DFT results

Within r2SCAN, Ti6Pd5Cu [Immm] is found to have a V/N of 15.2 Å³/atom. Within r2SCAN, LiCuP2O6 [C2/c] is found to have a V/N of 12.0 Å³/atom. Within r2SCAN, lutetium oxyhydride [F-43m] is found to have a V/N of 11.3 Å³/atom. Within r2SCAN+U, CaZnMn(AsO4)2(OH)·H2O [P1] is found to have a V/N of 10.4 Å³/atom. Within r2SCAN, Sc8Te4Se3S [R-3m] is found to have a V/N of 22.5 Å³/atom. Rb3RhO3 [Cmcm] was studied in r2SCAN, where its V/N equals 22.1 Å³/atom. Within r2SCAN+rVV10, Pb2Pa2Se7 [Imm2] is found to have a V/N of 25.8 Å³/atom. CaLa2Te4 [I-42d] was studied in r2SCAN+rVV10, where its V/N equals 32.0 Å³/atom. Within r2SCAN+rVV10, CsHPo [Amm2] is found to have a V/N of 36.3 Å³/atom. Within r2SCAN, USnO [P4/nmm] is found to have a V/N of 21.0 Å³/atom. TaVPt2 [P4/mmm] was studied in r2SCAN, where its V/N equals 15.2 Å³/atom. Na2TlPSe4 [P-42_1c] was studied in r2SCAN+rVV10, where its V/N equals 25.4 Å³/atom. bcc iron was studied in r2SCAN, where its V/N equals 11.8 Å³/atom. Experiment gives it a volume of 11.70 Å³/atom (8 K, diffraction). Within r2SCAN, Ra2YO3Cl [P4/nmm] is found to have a V/N of 21.6 Å³/atom. Zr2V4Ga3N3 [C2/c] was studied in r2SCAN, where its V/N equals 12.8 Å³/atom. RbBa2NpS5 [Immm] was studied in r2SCAN+rVV10, where its V/N equals 31.6 Å³/atom.